DFT results

At the PET-OMAD-S (machine-learned potential) level, MoSi2-type Ti2Pd (I4/mmm) shows an average volume per atom of 16 Å³ per atom. Experiment gives it a volume of 16.00 Å³/atom (diffraction).

According to DFT (r2SCAN), the calcium gold copper phosphide Ca$_2$AuCuP$_2$ (P$\bar{6}$m2) (-1% biaxial strain parallel to (10$\bar{1}$0)) has a cell parameter along the c axis of 7.841 Å, a theoretical density of 5.736 g/cm3, a mean nearest-neighbour distance of 2.610 Å, a distance from phosphorus to the closest atom in its first coordination shell of 2.383 Å, a maximum distance from P to its first-shell neighbors of 2.411 Å and a strain perpendicular to the (10$\bar{1}$0) plane of 0.655 %.

At the PET-OMat-S (machine-learned potential) level, intermetallic Ta$_2$MoNi (P4/mmm) shows a ΔH$_f$ of -0.2 eV/atom.

At the DFT (r2SCAN) level, intermetallic Mg$_3$Mn$_2$FePt$_6$ (Cmmm) (remark: not the ground state) shows a total magnetic moment per atom of 1.1 μ_B/atom.

At the N12 level, intermetallic Ba$_2$Zn$_3$Sn (Pmm2) shows an average volume per atom of 29 Å³ per atom.

According to SevenNet-0 (machine-learned potential), Ba2Mg3Zn (R-3m) has a wavenumber of the lowest-lying optical phonon at the Brillouin zone centre (negative if imaginary) of -58.83 cm^-1.

According to DFT (r2SCAN), the francium lutetium selenide FrLuSe$_2$ (R$\bar{3}$m) (+1.6% biaxial (10$\bar{1}$0) strain at constant perpendicular cell length) has a static relative permittivity of 13.

According to hybrid DFT (HSE06), C40 tantalum digermanide (shear strain of +1.5% between the [0001] and [1$\bar{1}$00] directions) has a D(E) averaged from about 0.2 eV below to about 0.2 eV above E$_F$ of 0.308 states/eV per atom, a strain energy per atom of 1.294 meV atom⁻¹ and a τ of 1.730 GPa.

At the TM level, the sodium thallium tantalum selenide Na$_2$TlTaSe$_4$ (I$\bar{4}$2m) shows a ΔH$_f$ of -0.8 eV/atom.

According to DFT (PBEsol), cerium oxytelluride (Ce$_2$O$_2$Te) (P$\bar{3}$m1) has a wavenumber of the lowest-lying optical phonon at the Brillouin zone centre (negative if imaginary) of 105.6 cm^-1.

At the HISS level, intermetallic RhSn$_2$ (Fm$\bar{3}$m) (-2% biaxial strain parallel to (001)) shows a computed energy gap of 0.0 eV. Measurements on unstrained RhSn2 (C16, I4/mcm) find a band gap of 0 eV (a metal, no gap).

According to PET-OMat-S (machine-learned potential), C$_5$SiTi$_4$W$_2$ (P3m1) (remark: doubtful: the cell is unstable against strain in DFT) has a bulk modulus B$_0$ of 223 GPa.

According to mBJ, MgZnS2 (I-42d) (+2% uniaxial strain along [110]) has a computed energy gap of 4.2 eV.

At the DFT-LDA level, AlCdPS (R3m) shows an average volume per atom of 22 Å³ per atom.

According to r²SCAN+D3(BJ), dinitrogen monoxide (N$_2$O) (Pnma) has a theoretical density of 1.612 g/cm3 and a mean nearest-neighbour distance of 1.144 Å. Measurements on N2O (solid, Pa-3) find a density of 1.605 g/cm³ (78 K).

According to hybrid DFT (HSE06), the gallium nitride Ga$_2$N (I4$_1$/amd) (remark: without LO-TO splitting) has a top zone-centre optical mode of 620 cm^-1.

According to DFT (r2SCAN), the cobalt indium germanide Co$_3$In$_2$Ge$_2$ (Immm) has a D(E) averaged from about 0.2 eV below to about 0.2 eV above E$_F$ of 0.544 states/eV per atom.

According to DFT (PBEsol), the lead silicide Pb$_7$Si$_3$ (R3m) has an average volume per atom of 33 Å³ per atom.

At the DFT (PBEsol) level, zinc metagermanate (ZnGeO$_3$) (R32) (remark: without LO-TO splitting) shows a top zone-centre optical mode of 685 cm^-1.

At the r²SCAN+rVV10 level, the tin chloride SnCl$_3$ (R$\bar{3}$) (remark: doubtful: it includes the strain energy of another functional's geometry) shows a ΔH$_f$ of -1.1 eV/atom.

According to DFT (r2SCAN), CsCl-type calcia has a theoretical density of 3.807 g/cm3, a mean nearest-neighbour distance of 2.514 Å, a length of lattice vector a of 2.903 Å and a shortest interatomic distance involving Ca of 2.514 Å. As measured, CaO (Fm-3m) has a density of 3.32 g/cm³ (theoretical density).

According to DFT (PBEsol), Ba4PI5 (C2/m) (remark: doubtful) has an electron effective mass m* of 0.51 mₑ.

At the DFT (PBEsol) level, the sodium lithium tin oxide NaLi$_3$Sn$_2$O$_6$ (P1) shows a computed energy gap of 2.3 eV.

According to DFT (r2SCAN), the gallium bismuth sulfide GaBiS$_2$ (P2/c) has an avg. distance from Bi to its 2 NNs of 2.788 Å.

According to TM, the barium tin telluride BaSn$_2$Te$_3$ (P$\bar{3}$m1) has a hole effective mass (harmonic mean over directions) of 0.203 mₑ.

According to hybrid DFT (HSE06), lead zirconate titanate 50/50 (Pb$_2$ZrTiO$_6$) (Cm) (-1.5% biaxial strain parallel to (010)) has an average volume per atom of 13 Å³ per atom.

At the DFT (PBEsol) level, intermetallic YMo$_2$Al$_4$ (I4/mmm) (remark: without LO-TO splitting) shows a top zone-centre optical mode of 400 cm^-1.

According to SevenNet-0 (machine-learned potential), the rubidium silver silicide RbAgSi$_2$ (P4/mmm) (remark: doubtful: it relaxed to a cell whose proportions differ from the given one's by over 8%) has a wavenumber of the lowest-lying optical phonon at the Brillouin zone centre (negative if imaginary) of -39.50 cm^-1.

At the PET-OMat-S (machine-learned potential) level, the magnesium palladium oxide MgPdO$_3$ (R$\bar{3}$) shows a bulk modulus B$_0$ of 153 GPa.

At the DFT (r2SCAN) level, Pd4Al3 (Immm) shows a length of lattice vector a of 2.893 Å, a b-axis lattice constant of 3.623 Å, a cell parameter along the c axis of 19.50 Å, a theoretical density of 8.230 g/cm3 and a mean nearest-neighbour distance of 2.588 Å.

At the OFR2 level, intermetallic ScZn$_2$In (P4/mmm) shows a D(E) averaged from about 0.2 eV below to about 0.2 eV above E$_F$ of 0.590 states/eV per atom and a ⟨v$_F$⟩ of 5.904 10⁵ m/s.

According to HSE12, HgIn$_2$Se$_2$Te$_2$ (P2) has an electron effective mass m* of 0.13 mₑ.